Computed values

PdZn2Al [F-43m], wavelength: 633, thickness: 10; PBEsol; color coordinate b*: 3; CIELAB chroma C*ab: 3; solar absorption efficiency of a flat surface: 30 %; luminous transmittance in daylight (10 nm film): 20 %; hyperbolic bandwidth: 0.00 eV; reflectance difference between polarizations at 633 nm: 0 points
Hg(CNO)2 [R-3m]; r2SCAN+rVV10; density: 4.33 g/cm^3; energy relative to the most stable decomposition products: 1002 meV/atom; E_coh: 4.10 eV/atom
NaLaOS [P4/nmm]; r2SCAN+rVV10; net magnetization: 0.0 μB per atom
RhSn2 [I4/mcm]; r2SCAN; V/N: 20 Å³ per atom; vs lab value: volume 19.37 Å³/atom (diffraction)
Ca6ZrO8 [Fm-3m]; r2SCAN; V/N: 14 Å³ per atom
Ac2ThO4Te [P4/mmm]; r2SCAN; r2SCAN high-frequency relative permittivity: 5.37
Li2CdGeTe4 [I-4]; r2SCAN+rVV10; net magnetization: 0.0 μB per atom
BaIrAs [P2_13]; PBEsol with the coupling to phonons; γ: 2.48 mJ/(mol K²)
Mg2PBr [I-42d]; r2SCAN; r2SCAN high-frequency relative permittivity: 4.46
LiMgRhZn [F-43m]; PBEsol; density: 5.84 g/cm^3; density of states at the Fermi energy: 0.32 per eV per atom
Ca(ClO2)2 [P-1]; r2SCAN+rVV10; V/N: 14 Å³ per atom; vs lab value: Ca(ClO2)2 (Ccce): volume 14.84 Å³/atom (293 K, diffraction)
Sn5SiO4(PO4)2 [Iba2]; r2SCAN+rVV10; heat of formation: -2.0 eV/atom
Rb6CdBr8F32 [P422]; r2SCAN+rVV10; dn_avg/dP: 21.21 10⁻³ per GPa; max. AOFM for longitudinal acoustic waves: 28.2 10⁻¹⁵ s³/kg; highest value of the Brillouin figure n⁷p²/(ρv): 280 10⁻⁹ m² s/kg
BaPtN [Cmcm]; r2SCAN (remark: the magnetic order is undecided); net magnetization: 0.1 μB per atom
CsCuZrSe3 [Cmcm]; r2SCAN; calculated band gap Eg: 0.5 eV
KHgScS3 [P21/m], gap: HSE06, wavelength: 589, thickness: 500; r2SCAN+rVV10 with independent particles and HSE06's gap, where absorption reaches 1 per μm (remark: by direct transitions alone, 0.51 eV above the indirect gap); photon energy at which the absorption coefficient reaches 1 μm⁻¹: 3.28 eV
YVO4 [I4_1/amd]; r2SCAN; highest Γ-point phonon frequency without LO–TO splitting: 914 cm^-1; frequency of the most intense Raman mode in the 700–1400 cm⁻¹ range: 914 cm^-1; dS/dΩ of the strongest Raman line within 700–1400 cm⁻¹: 329.5 10⁻⁹ per cm and steradian; total Raman scattering efficiency in the 700–1400 cm⁻¹ range (excluding LO modes): 534.6 10⁻⁹ per cm and steradian; integrated intensity of the strongest Raman peak between 700 and 1400 cm⁻¹ relative to the whole spectrum: 31 %; vs lab value: highest zone-centre phonon 891.1 cm⁻¹ (Raman)
Ca4GeS5 [I4/mmm]; HSE06; calculated smallest direct gap: 1.57 eV; density: 2.90 g/cm^3; energy relative to the most stable decomposition products: 63 meV/atom
Na2WO4 [C2/c]; PBE0; net magnetization: 0.0 μB per atom
Sc2TiTc3 [P-3m1]; PBEsol; density: 7.61 g/cm^3; density of states at the Fermi energy: 1.14 per eV per atom
Mo2ReAlB2 [I-4m2]; r2SCAN; V/N: 12 Å³ per atom
InGaS2 [R3m]; r2SCAN+rVV10; CBM effective mass: 0.21 mₑ
K2TeI2Cl4 [I4/m]; HSE06; calculated band gap Eg: 2.5 eV
Ba3SbI3 [Pm-3m]; r2SCAN+rVV10; DOS effective mass of electrons mde: 1.09 mₑ; lightest principal electron mass: 0.45 mₑ; effective electron mass mn* in the direction of largest mass: 0.45 mₑ; splitting between the lowest and next conduction bands at the conduction band minimum: 0.00 eV; valence-band DOS effective mass: 0.88 mₑ; mh* along the lightest direction: 0.42 mₑ
RbBaIrH6 [P4/nmm]; HSE06; calculated band gap Eg: 4.2 eV
Na2AuAs [Cmcm]; HSE06; calculated smallest direct gap: 0.81 eV
L12 TaRh3 [Pm-3m]; phonons alone in r2SCAN, at 300 K; r2SCAN electron mean free path at room temperature: 13.9 nm
NaSiP [R3m]; PBE; density: 2.16 g/cm^3; energy relative to the most stable decomposition products: 92 meV/atom; E_coh: 3.31 eV/atom
foordite (SnNb2O6); a learned potential, at 300 K with vibrations, on a structure that the potential relaxed and DFT didn't; volume at room temperature from a machine-learned potential including vibrational effects: 12.86 Å³ per atom; vs lab value: volume 12.87 Å³/atom (diffraction)
ZnAuVO4 [I-4]; r2SCAN; net magnetization: 0.0 μB per atom
B2 ScZn; linear response in PBEsol; λ: 0.33
CsKLi12S7 [P-6]; r2SCAN; net magnetization: 0.0 μB per atom